Volume: theory against experiment

### Cs2HgSb4S8 (P-1)
| source | value | notes |
|---|---|---|
| expt. | 30.05 Å³/atom | 296 K, diffraction |
| r2SCAN+rVV10 | 30.5 Å³/atom | calculated |

### Na4CoTeO6 (P2/c)
| source | value | notes |
|---|---|---|
| expt. | 11.65 Å³/atom | 293 K, diffraction |
| r2SCAN+U | 11.58 Å³/atom | calculated |

### C6H6AgN3O5 (P-1)
| source | value | notes |
|---|---|---|
| expt. | 9.90 Å³/atom | 173 K, diffraction |
| r2SCAN+rVV10 | 9.42 Å³/atom | calculated |

### Li3VF6 (C2/c)
| source | value | notes |
|---|---|---|
| expt. | 10.46 Å³/atom | diffraction |
| r2SCAN+U | 10.21 Å³/atom | calculated |

### NaHf2VF11 (C2/m)
| source | value | notes |
|---|---|---|
| expt. | 14.25 Å³/atom | diffraction |
| r²SCAN | 14.29 Å³/atom | calculated |
| r2SCAN+U | 14.34 Å³/atom | calculated |
| GGA-PBE | 14.84 Å³/atom | calculated |

### C5H6N2S (C2/c)
| source | value | notes |
|---|---|---|
| expt. | 10.63 Å³/atom | 293 K, diffraction |
| r2SCAN+rVV10 | 9.98 Å³/atom | calculated |

### NaBa4Al2B8O18Br3 (P42nm)
| source | value | notes |
|---|---|---|
| expt. | 13.98 Å³/atom | 296 K, diffraction |
| r2SCAN0 | 14.09 Å³/atom | calculated |
| r²SCAN | 14.28 Å³/atom | calculated |

### C2H8Co3O10S2 (P21/c)
| source | value | notes |
|---|---|---|
| expt. | 9.55 Å³/atom | 298 K, diffraction |
| r2SCAN+rVV10 | 9.15 Å³/atom | calculated |

### Cu2FeSnS4 (P-42m)
| source | value | notes |
|---|---|---|
| expt. | 19.84 Å³/atom | diffraction |
| MACE-MPA-0 (machine-learned potential) | 20.13 Å³/atom | calculated |
| r²SCAN | 19.67 Å³/atom | calculated |
| GGA-PBEsol | 19.19 Å³/atom | calculated |

### NaNbO2 (P63/mmc)
| source | value | notes |
|---|---|---|
| expt. | 11.01 Å³/atom | diffraction |
| PET-MAD-S 1.6 (machine-learned potential) | 10.95 Å³/atom | calculated |
| r2SCANh | 10.8 Å³/atom | calculated |
| r²SCAN | 10.89 Å³/atom | calculated |
| GGA-PBE | 11.18 Å³/atom | calculated |
| LDA | 10.61 Å³/atom | calculated |
| HSE | 10.81 Å³/atom | calculated |
| PET-OMAD-S (machine-learned potential) | 10.87 Å³/atom | calculated |
| GGA-PBEsol | 10.82 Å³/atom | calculated |

### C24H16N2 (P21/c)
| source | value | notes |
|---|---|---|
| expt. | 9.37 Å³/atom | 113 K, diffraction |
| r2SCAN+rVV10 | 9.08 Å³/atom | calculated |
| r2SCAN+D3(BJ) | 9.117 Å³/atom | calculated |
| SevenNet-l3i5+D3(BJ) (machine-learned potential) | 8.988 Å³/atom | calculated |

### langbeinite-type K2Mg2Be3F12
| source | value | notes |
|---|---|---|
| expt. | 12.67 Å³/atom | diffraction |
| r²SCAN | 12.59 Å³/atom | calculated |

### K3Mo2Cl9 (P63/m)
| source | value | notes |
|---|---|---|
| expt. | 25.91 Å³/atom | diffraction |
| r2SCAN+rVV10 | 25.41 Å³/atom | calculated |
| r2SCAN+U+rVV10 | 26.49 Å³/atom | calculated |

### USb2 (P4/nmm)
| source | value | notes |
|---|---|---|
| expt. | 26.59 Å³/atom | diffraction |
| PET-OMat-S (machine-learned potential) | 27.02 Å³/atom | calculated |
| SevenNet-0 (machine-learned potential) | 26.91 Å³/atom | calculated |
| LDA | 25.14 Å³/atom | calculated |
| r²SCAN | 27.96 Å³/atom | calculated |
| GGA-PBEsol | 25.66 Å³/atom | calculated |
| HSE | 27.52 Å³/atom | calculated |
| HSEsol | 26.76 Å³/atom | calculated |
| r2SCAN+rVV10 | 27.45 Å³/atom | calculated |

### Sr2Mg(BO3)2 (C2/m)
| source | value | notes |
|---|---|---|
| expt. | 11.35 Å³/atom | 113 K, diffraction |
| PET-OMat-S (machine-learned potential) | 11.7 Å³/atom | calculated |
| r2SCAN+rVV10 | 11.17 Å³/atom | calculated |
| SevenNet-l3i5 (machine-learned potential) | 11.72 Å³/atom | calculated |
| WC | 11.27 Å³/atom | calculated |
| GGA-PBEsol | 11.19 Å³/atom | calculated |
| MACE-MPA-0 (machine-learned potential) | 11.78 Å³/atom | calculated |
| GGA-PBE | 11.69 Å³/atom | calculated |
| r²SCAN | 11.31 Å³/atom | calculated |

### C2H5N4Cl (P21)
| source | value | notes |
|---|---|---|
| expt. | 11.28 Å³/atom | 293 K, diffraction |
| r2SCAN+rVV10 | 10.79 Å³/atom | calculated |